formula  symmetry  case  theory  atomic volume [Å³/atom]  observed
LiH  Fm-3m  +1% uniaxial strain along [111]  LDA  8  unstrained LiH (Fm-3m): volume 8.45 Å³/atom (diffraction)